Computed values

compound & symmetry & system & experimental value & method & remark & V/N [Å³/atom] \\
\hline
D0a TaNi₃ & - & (001) in-plane biaxial strain of -1% & unstrained TaNi3 (Pmmn): volume = 12.34 Å³/atom (diffraction) & PET-OMAD-S (machine-learned potential) & - & 11.8 \\
HfO₂ & Pca2₁ & - & HfO2 (P21/c): volume = 11.53 Å³/atom (diffraction) & OFR2 & - & 10.9 \\
TaIrGe & P-42m & - & - & PET-MAD-S 1.6 (machine-learned potential) & - & 18.4 \\
AuAgBr₅ & C2/m & - & - & SevenNet-0 (machine-learned potential) & doubtful: the cells may differ in a second way, such as a distortion that only some of them made, so their differences needn't come from the stated change & 35.7 \\
Cs₂MnF₅ & P4/mmm & (001) in-plane biaxial strain of +0.5% & - & PET-OMat-S (machine-learned potential) & not the ground state & 23.1 \\
Ni2MnGa & I4/mmm & at 5 GPa & - & PBEsol & - & 11.3 \\
TiWRu₃Co₃ & P4̄m2 & - & - & MACE-MPA-0 (machine-learned potential) & - & 13.1 \\
A15 Cr₃Ir & - & (001) in-plane biaxial strain of -1.5% & unstrained Cr3Ir (Pm-3n): volume = 12.71 Å³/atom (diffraction) & r2SCAN & - & 12.0 \\
Ba₂Ag₄CuGe₃ & P4̄m2 & - & - & PBEsol & - & 21.9 \\
NbOBrI₂ & C2/m & - & - & r2SCAN+D3(BJ) & - & 29.4 \\
TaPt2S2Se4 & P3m1 & - & - & r2SCAN+rVV10 & - & 21.3 \\
Pb₄MnSe₄Te & I4̄ & - & - & LDA & - & 28.0 \\
FeNbF6 & Fm-3m & at 1.5 GPa & FeNbF6 (R-3) at ambient pressure: volume = 14.92 Å³/atom (diffraction) & PET-OMat-S (machine-learned potential) & - & 16.8 \\
Pb4Ge3Sn & Amm2 & at 1 GPa & - & OFR2 & - & 32.1 \\
ordered Sr₂Mg₀.₅Zn₀.₅Sb₂ & Cm & (001) in-plane biaxial strain of -1.5% & - & PBEsol & - & 31.8 \\
Ge3Si4C3 & Cm & +0.5% biaxial strain in the (100) plane & - & r2SCAN & - & 14.4 \\
W2Co2NiRh & C2 & - & - & r2SCAN+SOC & - & 12.6 \\
ordered Mg₀.₂₅Hg₀.₅Zn₀.₂₅Te & I4̄ & - & - & HSE06 & - & 33.2 \\
TaWCr2C4 & C2/m & - & - & PBEsol & - & 9.6 \\
CsRbBi₃ & Fmmm & - & - & r2SCAN & - & 47.8 \\
Ti3Ni2Al & P4/mmm & - & - & r2SCAN+rVV10 & - & 14.2 \\
CaPb2Te3 & Immm & +0.5% uniaxial strain along [010] & - & r2SCAN & - & 34.5 \\
SrAu₂Al₂ & P4/nmm & - & - & r2SCAN+SOC & - & 21.1 \\
AgS₂O₅ & C2/c & - & - & r2SCAN+D3(BJ) & - & 15.2 \\
Zn₄O₃Se & I4̄2m & - & - & CAM-B3LYP & - & 14.1 \\
In₆TeSe₂S₃ & P3m1 & under uniaxial strain of -1% in the [112̄0] direction & - & r2SCAN+D3(BJ) & - & 28.8 \\
CaPt2Au4 & I4/mmm & +2.4% uniaxial strain along [110] & - & HSE06 & - & 18.8 \\
CoMnS₃ & P2₁/m & - & - & PET-OMat-S (machine-learned potential) & - & 15.5 \\
ordered Hf₀.₇₅Ti₀.₂₅Se₂ & R3̄m & at 1.5 GPa & - & r2SCAN+D3(BJ) & - & 23.9 \\
Sr₂BiSbO₂Te₃ & Cm & - & - & PBEsol & - & 27.0 \\
Ni₂AgCu₂ & I4mm & - & - & EAM (force field) & - & 12.8 \\
Ag2NiAu & P4/mmm & at 4.5 GPa & - & EAM (force field) & - & 15.2 \\